{"formula": "orthorhombic Bi2GeO5", "sg": "Cmc21, no. 36", "case": "(001)-plane biaxial strain: +1%", "xc": "rev-vdW-DF2", "calculated Eg [eV]": 2.55, "measured": "Bi2GeO5 (orthorhombic, Cmc21): optical gap = 3.35 eV (powder, nanostructure, from absorption edge near 370 nm, nanosheet microflowers, UV-vis diffuse reflectance)"}
{"formula": "monoclinic Li2HgSiS2Se2", "sg": "C2, no. 5", "xc": "r2SCAN", "calculated Eg [eV]": 1.84}
{"formula": "RuCu2Al", "sg": "Pmmm", "xc": "rev-vdW-DF2", "calculated Eg [eV]": 0.00}
{"formula": "cubic YRhS", "sg": "F-43m, no. 216", "xc": "PBEsol", "calculated Eg [eV]": 0.00}
{"formula": "orthorhombic Sc2TiZn3", "sg": "Cmmm, no. 65", "xc": "PBEsol+SOC", "calculated Eg [eV]": 0.00}
{"formula": "orthorhombic GaAl2N3", "sg": "Imm2, no. 44", "case": "pressure: 6 GPa", "xc": "HSE06", "calculated Eg [eV]": 4.56, "measured": "GaAl2N3 (alloy, P63mc): band gap = 4.87 eV (film, optical transmittance and reflectance)"}
{"formula": "hexagonal Mg3ZnAl3Ge2", "sg": "P-62m, no. 189", "xc": "HSE06", "calculated Eg [eV]": 0.00}
{"formula": "rhombohedral Pb2CdSn2S5", "sg": "R-3m, no. 166", "case": "(0001)-plane biaxial strain: -0.75%", "xc": "TASK", "calculated Eg [eV]": 0.91}
{"formula": "rhombohedral ScInS2", "sg": "R3m, no. 160", "xc": "WC", "calculated Eg [eV]": 0.21}
{"formula": "monoclinic Ca6S5Se", "sg": "C2/m, no. 12", "case": "pressure: 2 GPa", "xc": "HISS", "calculated Eg [eV]": 3.72}
{"formula": "hexagonal Hf3CN2", "sg": "P-62m, no. 189", "xc": "HISS", "calculated Eg [eV]": 0.00}
{"formula": "tetragonal AgNi2Si", "sg": "I4/mcm, no. 140", "xc": "HSE06", "calculated Eg [eV]": 0.00}
{"formula": "hexagonal FrScS2", "sg": "P63/mmc, no. 194", "xc": "HSE06", "calculated Eg [eV]": 2.55}
{"formula": "monoclinic Cs2OsO2F4", "sg": "C2/m, no. 12", "xc": "HSE06", "calculated Eg [eV]": 3.18}
{"formula": "orthorhombic InGaAlSb3", "sg": "Pmm2, no. 25", "xc": "HSE06", "calculated Eg [eV]": 0.90}
{"formula": "rhombohedral Pb3SnSe3Te", "sg": "R3m, no. 160", "case": "(0001)-plane biaxial strain: -3%", "xc": "B1WC", "remark": "doubtful: the result may owe much to the strain of another method's geometry", "calculated Eg [eV]": 0.19}
{"formula": "CdInAsS", "sg": "R3m", "xc": "WC", "calculated Eg [eV]": 0.00}
{"formula": "triclinic In5GaP4As2", "sg": "P1, no. 1", "xc": "r²SCAN+D3(BJ)-ATM", "calculated Eg [eV]": 0.79}
{"formula": "rhombohedral Ti3WC4", "sg": "R-3m, no. 166", "xc": "HSE12+SOC", "calculated Eg [eV]": 0.00}
{"formula": "trigonal Ba3HfSnPbO9", "sg": "P3m1, no. 156", "case": "lattice fixed to that of Ba3HfTiSnO9", "xc": "PBE0+SOC", "calculated Eg [eV]": 4.54}
{"formula": "hexagonal LaIrZn", "sg": "P-6m2, no. 187", "case": "+0.8% strain applied along the [1-100] axis", "xc": "SOGGA", "calculated Eg [eV]": 0.00}
{"formula": "trigonal ordered In0.25Al0.75Sb0.5P0.5", "sg": "P3m1, no. 156", "xc": "HSE06", "calculated Eg [eV]": 0.82}
{"formula": "rhombohedral AlB4P5", "sg": "R3m, no. 160", "xc": "HSE06", "remark": "doubtful", "calculated Eg [eV]": 0.34}
{"formula": "tetragonal La4Pd3O8", "sg": "I4/mmm, no. 139", "case": "biaxially strained by +1.6% in the (001) plane, cell otherwise fixed", "xc": "HSE06", "calculated Eg [eV]": 0.00}